We ran DFT (r2SCAN) on Pb2FeTaO6 (space group P4/mmm) (remark: not the ground state; doubtful) and found that its formation energy from the elements is -2.01 eV/atom.
We ran DFT (r2SCAN) on GeSc2S2Te2 (space group Imm2) (remark: doubtful: it relaxed to a cell whose proportions differ from the given one's by over 8%) and found that its volume per atom is 25.2 Å³ per atom.
We ran EAM (force field) on WMo2Pt6 (space group C2/m) (remark: without LO-TO splitting) and found that its highest Γ-point phonon frequency is 172 1/cm.
When Sn2Ge3SiN8 (space group C2/m) (uniaxial strain ε = +1.6% along [100]) is calculated with DFT (r2SCAN), the computed direct band gap is 1.407 eV.
We ran GW (G0W0 from PBE) on GaInN2 (space group P3m1) (under +3.6% shear between [0001] and [1-100]) and found that its computed band-gap energy is 0.93 eV. Experimentally, In0.5Ga0.5N (alloy, wurtzite, P63mc) has a band gap of 1.75 eV (film, 295 K, optical absorption).
When VTiO4 (space group Cmmm) (uniaxial strain ε = +0.5% along [001]) is calculated with PET-OMat-S (machine-learned potential), the volume per atom is 10.5 Å³ per atom.
We ran DFT (PBE) on MgHgPb3Te5 (space group R3m) (uniaxial strain ε = +2.4% along [0001]) and found that its strain energy is 2.272 meV/atom and its stress along the uniaxial loading direction (positive for tension) is 0.958 GPa.
When Sn3SiGe2 (space group Imm2) (biaxial ε_∥ = +2%, (001) plane) is calculated with DFT (PBE) (remark: doubtful), the electronic DOS in a window of about ±0.2 eV centered on the Fermi energy is 0.118 states/eV per atom.
When GaAlF6 (space group R-3) (biaxial ε_∥ = +0.75%, (0001) plane) is calculated with DFT (PBE) (remark: without LO-TO splitting), the highest Γ-point phonon frequency is 654 1/cm.
When SnTiSr2O6 (space group Pmm2) (external pressure of 7.5 GPa) is calculated with DFT (PBEsol), the longest Sn–neighbour distance in the first coordination sphere is 2.024 Å and the volume strain ε_V is -4.242 %.
When PtTaS4 (space group P2/m) is calculated with SevenNet-l3i5 (machine-learned potential) (remark: doubtful: it includes the strain energy of another functional's geometry), the formation energy from the elements is -0.67 eV/atom.
When Mo4As3P (space group C2) (biaxial ε_∥ = +1%, (100) plane) is calculated with DFT-LDA, the volume per atom is 15.5 Å³ per atom.